Lattice constant c: calculated and measured

### NaPt3B (P6/mmm)
| source | value | notes |
|---|---|---|
| expt. | 5.504 Å | diffraction |
| r2SCAN meta-GGA | 5.535 Å | calculated |
| DFT (PBEsol) | 5.511 Å | calculated |

### AlB2-type VB2 (P6/mmm)
| source | value | notes |
|---|---|---|
| expt. | 3.055 Å | C32 (AlB2 type) |
| expt. | 3.07 Å | C32 |
| DFT (PBEsol) | 2.988 Å | calculated |
| r2SCAN meta-GGA | 3.014 Å | calculated |
| DFT-LDA | 2.962 Å | calculated |
| HSE06 hybrid DFT | 2.979 Å | calculated |
| DFT (PBE) | 3.028 Å | calculated |

### KAu4In6 (P-6m2)
| source | value | notes |
|---|---|---|
| expt. | 4.441 Å | 293 K, diffraction |
| r2SCAN meta-GGA | 4.389 Å | calculated |

### TlInS2-II (R-3m)
| source | value | notes |
|---|---|---|
| expt. | 22.23 Å | α-NaFeO2 type, 298 K |
| expt. | 22.227 Å | diffraction |
| DFT (PBEsol) | 21.96 Å | calculated |

### Li8PtO6 (R-3)
| source | value | notes |
|---|---|---|
| expt. | 15.014 Å | X-ray diffraction |
| DFT (PBEsol) | 14.93 Å | calculated |
| HSE06 hybrid DFT | 14.92 Å | calculated |

### CaCu5-type ThIr5
| source | value | notes |
|---|---|---|
| expt. | 4.286 Å | diffraction |
| expt. | 4.268 Å | diffraction |
| DFT (PBEsol) | 4.321 Å | calculated |
| r2SCAN meta-GGA | 4.349 Å | calculated |

### tetragonal BaNi2As2 (I4/mmm)
| source | value | notes |
|---|---|---|
| expt. | 11.54 Å | - |
| DFT (PBE) | 11.87 Å | calculated |
| DFT (PBEsol) | 11.67 Å | calculated |

### Y3Co13B2 (P6/mmm)
| source | value | notes |
|---|---|---|
| expt. | 10.853 Å | 298 K |
| DFT (PBE) | 10.76 Å | calculated |

### CePdGa6 (P4/mmm)
| source | value | notes |
|---|---|---|
| expt. | 7.922 Å | single crystal, single-crystal X-ray diffraction |
| expt. | 7.917 Å | layered tetragonal, single crystal X-ray diffraction |
| r2SCAN meta-GGA | 7.806 Å | calculated |
| DFT (PBEsol) | 7.788 Å | calculated |
| DFT (PBE) | 7.92 Å | calculated |

### hexagonal FeTe
| source | value | notes |
|---|---|---|
| expt. | 5.662 Å | NiAs type |
| DFT (PBEsol) | 4.97 Å | calculated |
| DFT (PBE) | 5.064 Å | calculated |
| rev-vdW-DF2 | 5.032 Å | calculated |

### URhGa (P-62m)
| source | value | notes |
|---|---|---|
| expt. | 3.95 Å | Fe2P type |
| expt. | 3.945 Å | Fe2P type |
| DFT (PBEsol) | 4.072 Å | calculated |

### Ni2P (P-62m)
| source | value | notes |
|---|---|---|
| expt. | 3.385 Å | hP9 |
| DFT-LDA | 3.289 Å | calculated |
| HSE06 hybrid DFT | 3.306 Å | calculated |
| DFT (PBEsol) | 3.32 Å | calculated |
| PBE0 | 3.299 Å | calculated |
| DFT (PBE) | 3.364 Å | calculated |

### Mg3BN3 (P63/mmc)
| source | value | notes |
|---|---|---|
| expt. | 16.035 Å | diffraction |
| DFT (PBE) | 16.14 Å | calculated |
| r2SCAN meta-GGA | 16 Å | calculated |
| DFT (PBEsol) | 16.03 Å | calculated |
| HSE06 hybrid DFT | 16.02 Å | calculated |

### anti-ThCr2Si2-type Dy2BiO2
| source | value | notes |
|---|---|---|
| expt. | 13.233 Å | ThCr2Si2 type |
| expt. | 13.303 Å | ThCr2Si2 type, excess O incorporated, nominal Dy2O2Bi1.2 + 0.5 CaO, powder XRD Rietveld |
| DFT (PBEsol) | 13.42 Å | calculated |

### CaPt5 (P6/mmm)
| source | value | notes |
|---|---|---|
| expt. | 4.368 Å | Cu5Ca type |
| r2SCAN meta-GGA | 4.388 Å | calculated |
| DFT (PBEsol) | 4.375 Å | calculated |
| DFT (PBE) | 4.421 Å | calculated |

### Co5BSi2 (I4/mcm)
| source | value | notes |
|---|---|---|
| expt. | 4.25 Å | - |
| r2SCAN meta-GGA | 4.343 Å | calculated |